First-principles data

compound & symmetry & case & expt. & theory & result \\
\hline
rutile CoF2 & - & - & ordered moment 2.57 μB (rutile, powder, for Co, neutron diffraction) & rVV10 & site-resolved spin magnetic moment of Co 2.51 Bohr magnetons \\
InBa2SbSe5 & Cmc21, #36 & - & volume 29.56 Å³/atom (153 K, diffraction) & RPBE & V/N 32.6 Å³ per atom \\
1T-TiS2 & - & - & - & PBE0 & calculated direct band gap 1.78 eV \\
neighborite (MgNaF3) & - & - & - & r2SCAN & elastic constant C33 128 GPa; elastic constant C44 41.8 GPa; elastic constant C66 48.3 GPa \\
jeppeite (K2Ti6O13) & C2/m & on the r2SCAN structure & band gap 3.5 eV (powder) & B3LYP & calculated direct band gap 4.82 eV \\
MgCu2-type Al2Gd & - & - & a = 7.9 Å (Cu2Mg type) & rev-vdW-DF2 & unit-cell edge length a 7.877 Å \\
rutile FeF2 & - & - & bulk modulus 100 GPa (rutile, single crystal, 298 K, isothermal, high-pressure X-ray diffraction) & LAK & K0 113 GPa \\
filled skutterudite Fe4CeP12 & Im-3, #204 & - & - & rev-vdW-DF2 & total magnetic moment per atom 0.00 μB per atom \\
Sb2O5 & C2/c, #15 & - & volume 11.37 Å³/atom (diffraction) & HSE06 & V/N 11.5 Å³ per atom \\
pyrope garnet Al2Mg3Si3O12 & - & - & C44 90 GPa (pyrope, garnet, single crystal, 298 K) & PBE+D3 & elastic constant C33 285 GPa; elastic constant C44 88.3 GPa; elastic constant C66 88.3 GPa \\
In2Li2SiS6 & Cc, #9 & geometry: r2SCAN & band gap 3.61 eV & r²SCAN0 & calculated energy band gap 4.22 eV \\
o-SiP & - & - & band gap 1.71 eV & r²SCAN0 & calculated energy band gap 2.94 eV \\
witherite (BaCO3) & Pnma & - & formation enthalpy -1216.3 kJ/mol, or -2.5212 eV/atom (witherite, 298 K) & r²SCAN0 & formation energy per atom -2.49 eV per atom \\
orthorhombic BaBr2 & Pnma & - & formation enthalpy -757.8 kJ/mol (298.15 K, evaluated thermochemical table) & vdW-DF2 & formation energy per atom -2.39 eV per atom \\
Ir3La & R-3m, #166 & - & - & LDA & total magnetic moment per atom 0.00 μB per atom \\
Hf5Sn3 & P63/mcm & - & volume 21.79 Å³/atom (diffraction) & r²SCAN+D4 & V/N 21.7 Å³ per atom \\
antifluorite Na2S & - & - & bulk modulus 49.4 GPa (antifluorite) & OFR2 & K0 34 GPa \\
tetragonal CeC2 & I4/mmm & - & a = 3.88, c = 6.49 Å (C11) & BLYP & unit-cell edge length a 3.883 Å; unit cell dimension c 6.433 Å \\
NbN & Fm-3m, #225 & - & NbN (hexagonal): formation enthalpy -55.9 kcal/mol, or -1.21 eV/atom (298 K) & HSE06 & formation energy per atom -1.03 eV per atom \\
rhodochrosite (MnCO3) & R-3c, #167 & - & C11 224 GPa (Brillouin scattering), C12 93 GPa (Brillouin scattering), C13 76 GPa (Brillouin scattering) & optB88-vdW & aggregate shear modulus 45.5 GPa; polycrystalline Young's modulus E 119 GPa; Poisson's ratio of a randomly oriented polycrystal 0.313; elastic constant C11 208 GPa; elastic constant C12 88.2 GPa; elastic constant C13 71.0 GPa \\
InN & - & - & a = 3.533, c = 5.693 Å (300 K) & PBE & unit-cell edge length a 3.580 Å; unit cell dimension c 5.786 Å \\
GaBr3 & P21/c, #14 & - & volume 32.76 Å³/atom (diffraction) & r2SCAN & V/N 34.9 Å³ per atom \\
K2CeP2O8 & I41/amd, #141 & - & volume 15.86 Å³/atom (diffraction) & rVV10 & V/N 16.4 Å³ per atom \\
tetragonal Mn2Sb & P4/nmm, #129 & - & saturation moment per atom 0.553 μB (polycrystal, SQUID magnetometry) & optB88-vdW & total magnetic moment per atom 0.45 μB per atom \\